First-principles data

1. BaPdN in P42/mmc: MACE-MPA-0 (machine-learned potential) volume 21.7 Å³/atom
2. SiC (silicon carbide) in Imm2, No. 44, at p = 4 GPa: PBEsol volume 11.0 Å³/atom [expt.: SiC (R3m) at ambient pressure: volume 10.33 Å³/atom (diffraction)]
3. Hf2MoSi6 in C222: PBEsol volume 14.8 Å³/atom
4. Ca3 I3 P1 in Pmm2, No. 25: LDA volume 36.9 Å³/atom [expt.: Ca3 I3 P1 (I4132): volume 33.35 Å³/atom (diffraction)]
5. Ni1 Te5 in P2/m, No. 10: PBEsol volume 26.8 Å³/atom
6. Fe1 Ga1 Rh1 Zr1 in F-43m, No. 216, +1.5% isotropic strain within the (001) plane: r2SCAN volume 14.8 Å³/atom
7. H4 Pt1 Sr1 in Immm, No. 71: OFR2 volume 11.9 Å³/atom
8. CsAgC2 in P4/mmm: rMS-RPBEl volume 33.5 Å³/atom
9. GeNb2SiSb2 in P-4m2: PBEsol volume 18.3 Å³/atom
10. Nb3 Ta2 W1 in Cmmm, No. 65: PBEsol volume 17.2 Å³/atom
11. C1 Hf1 N1 Ta1 in R3m, No. 160: optB88-vdW volume 11.4 Å³/atom
12. InGaN2 in R-3m: PBEsol volume 10.9 Å³/atom
13. La2Si in Cmcm: SevenNet-l3i5 (machine-learned potential) (remark: doubtful: it relaxed to a cell whose proportions differ from the given one's by over 8%) volume 29.9 Å³/atom
14. Ag2 Cd5 Ir4 Mg1 in I4/mmm, No. 139: PBEsol volume 16.5 Å³/atom
15. Ru6 Ti1 W1 in P-6m2, No. 187: r2SCAN volume 14.0 Å³/atom
16. NaLaOsH6 in F-43m: PET-MAD-S 1.6 (machine-learned potential) volume 10.7 Å³/atom
17. B2 N1 P1 in P-4m2, No. 115, -1% isotropic strain within the (001) plane: PET-OMat-S (machine-learned potential) volume 8.6 Å³/atom
18. Zn2AlBiO6 in R3: PBEsol volume 10.7 Å³/atom
19. Ge1 Nb1 Zr1 in P4/nmm, No. 129: MACE-MPA-0 (machine-learned potential) volume 18.8 Å³/atom
20. RbFeSe2 in I-4m2: HISS (remark: not the ground state; doubtful: the cell isn't fully relaxed) volume 28.9 Å³/atom
21. F2 In1 Lu1 O2 in Pc, No. 7: SevenNet-0 (machine-learned potential) volume 13.4 Å³/atom
22. Be2Hg4Se5Te in P3m1: PET-OMAD-S (machine-learned potential) volume 25.4 Å³/atom
23. Bi2 Ge1 Se1 Te3 in R3m, No. 160, +2.4% isotropic strain within the (11-20) plane: rVV10 volume 33.7 Å³/atom
24. Cu4 Ga1 Zr1 in F-43m, No. 216: r²SCAN+rVV10 volume 13.6 Å³/atom